[LDA] strontium disulfide (I4/mcm): calculated width of the largest electronic gap close to E_F = 1.147 eV, calculated highest occupied to lowest unoccupied eigenvalue gap = 1.147 eV; vs experiment: SrS2 (C2/c): band gap = 2.47 eV (nanostructure, diffuse reflectance)
[HSE06] magnesium tin sulfide Mg₂SnS₃ (Immm), neutral tin vacancy (V(Sn)), 30 atoms per supercell: calculated width of the largest electronic gap close to E_F = 1.470 eV, calculated highest occupied to lowest unoccupied eigenvalue gap = 0.397 eV
[revTPSS] magnesium zinc oxide Mg₅ZnO₆ (P6̄m2): calculated width of the largest electronic gap close to E_F = 2.665 eV, calculated highest occupied to lowest unoccupied eigenvalue gap = 2.665 eV
[HSEsol] Zn4Se2TeS (I-42m): calculated width of the largest electronic gap close to E_F = 2.277 eV, calculated highest occupied to lowest unoccupied eigenvalue gap = 2.277 eV
[GGA-PBEsol] yttrium gallium nitride YGa₃N₄ (P3m1): calculated width of the largest electronic gap close to E_F = 1.549 eV, calculated highest occupied to lowest unoccupied eigenvalue gap = 1.549 eV
[HSE06] Cd₃Hg₃Se₂STe₃ (Cm): calculated width of the largest electronic gap close to E_F = 0.225 eV, calculated highest occupied to lowest unoccupied eigenvalue gap = 0.225 eV
[BLYP] chalcopyrite MgSiAs2 (I-42d), neutral Si-on-Mg antisite, 32-atom cell: calculated width of the largest electronic gap close to E_F = 0.432 eV, calculated highest occupied to lowest unoccupied eigenvalue gap = 0.000 eV; vs experiment: undoped MgSiAs2 (I-42d): band gap = 1.83 eV
[r²SCAN] Si₂GeN₄ (P2₁/m): calculated width of the largest electronic gap close to E_F = 4.262 eV, calculated highest occupied to lowest unoccupied eigenvalue gap = 4.262 eV
[GGA-PBE] WMo3Se2Te6 (P3m1): calculated width of the largest electronic gap close to E_F = 0.353 eV, calculated highest occupied to lowest unoccupied eigenvalue gap = 0.353 eV
[B3LYP] magnesium manganese telluride MgMn₃Te₄ (P4̄m2), neutral antisite manganese on the magnesium sublattice (Mn(Mg)), 32 atoms per supercell: calculated width of the largest electronic gap close to E_F = 2.949 eV, calculated highest occupied to lowest unoccupied eigenvalue gap = 2.949 eV, total magnetization of the cell = 5 Bohr magnetons, highest spin moment of any atom = 4.341 Bohr magnetons
[r²SCAN] Ge₅Si (Imm2), at a (001) biaxial strain of -0.75%: calculated width of the largest electronic gap close to E_F = 0.649 eV, calculated highest occupied to lowest unoccupied eigenvalue gap = 0.649 eV
[PBE0@PBE] Mg7ZnO8 (C2/m), neutral O vacancy (site 1 of 4), 32-atom cell: calculated width of the largest electronic gap close to E_F = 2.953 eV, calculated highest occupied to lowest unoccupied eigenvalue gap = 2.953 eV